Simulation summary

| Formula | Symmetry | System | Functional | Result | experiment |
|---|---|---|---|---|---|
| TiCl4 | P2/c | -2.4% biaxial strain in the (001) plane | PET-MAD-S 1.6+D3(BJ) (machine-learned potential) | volume 24.0 Å³ per atom | unstrained TiCl4 (P21/c): volume = 29.62 Å³/atom (150 K, diffraction) |
| Y<sub>2</sub>CNIBr | - | 2D sheet | LDA | DOS within ~0.2 eV of E<sub>F</sub> 0.181 states/eV per atom | - |